[r2SCAN meta-GGA] Nb2TaAl (space group No. 123): average volume per atom = 17.4 A^3/atom
[DFT (PBEsol)] MgLuAg2 (space group No. 123): average volume per atom = 19.8 A^3/atom
[PET-OMat-S (machine-learned potential)] SrAuCu4 (space group P-6m2): average volume per atom = 17.3 A^3/atom
[r2SCAN meta-GGA] Pd2PtCd2S8 (space group No. 12): average volume per atom = 20.5 A^3/atom
[DFT (PBEsol)] Ni5GaP (space group P4/mmm), +1.6% biaxial strain in the (100) plane: average volume per atom = 11.3 A^3/atom
[r2SCAN meta-GGA] ScZr2Au3Al3 (space group No. 38), +2% (001) biaxial strain: average volume per atom = 18.9 A^3/atom
[HSE06 hybrid DFT] Ba2In (space group No. 189): average volume per atom = 46.9 A^3/atom
[PET-OMat-S (machine-learned potential)] HfSi5N8 (space group No. 82), +2% (001) biaxial strain: average volume per atom = 10.8 A^3/atom
[DFT (PBEsol)] InTlF6 (space group No. 148): average volume per atom = 15.6 A^3/atom
[DFT (PBEsol)] VFe6Ni7 (space group P4/mmm): average volume per atom = 10.8 A^3/atom
[optB86b-vdW] Pt5Sn2 (space group No. 123): average volume per atom = 17.7 A^3/atom
[rVV10] Sb2AsS2 (space group No. 12), +3% (100) biaxial strain: average volume per atom = 26.7 A^3/atom; vs experimental value: unstrained Sb2AsS2 (C2/m): volume = 24.04 Å³/atom (diffraction)
[MACE-MPA-0 (machine-learned potential)] Ba3GaO (space group No. 221): average volume per atom = 32.7 A^3/atom
[HISS] TaCo (space group No. 221) (remark: not the ground state): average volume per atom = 14.7 A^3/atom
[PBE+U] Ba3B2Cr3O12 (space group No. 189): average volume per atom = 12.7 A^3/atom
[DFT (PBEsol)] strontium aluminum niobate (space group No. 12): average volume per atom = 11.7 A^3/atom
[MACE-MPA-0 (machine-learned potential)] LaPt (space group No. 194): average volume per atom = 27.2 A^3/atom
[DFT-LDA] Hf4IrRh3As4 (space group P-43m): average volume per atom = 17.9 A^3/atom
[MACE-MPA-0 (machine-learned potential)] TaWMo2Si2Ge6 (space group No. 44): average volume per atom = 15.2 A^3/atom
[DFT (PBEsol)] HfPtGe (space group No. 62): average volume per atom = 16.5 A^3/atom
[DFT (PBEsol)] barium titanium selenide (space group No. 156): average volume per atom = 26.1 A^3/atom
[r2SCAN+D3(BJ)] C10H6Cl2AuI4N2 (space group No. 2): average volume per atom = 17.8 A^3/atom
[r2SCAN meta-GGA] YPo (space group No. 194): average volume per atom = 32.0 A^3/atom; vs experimental value: YPo (Fm-3m): volume = 30.53 Å³/atom (diffraction)
[r2SCAN meta-GGA] Bi4As3Se (space group No. 6): average volume per atom = 28.5 A^3/atom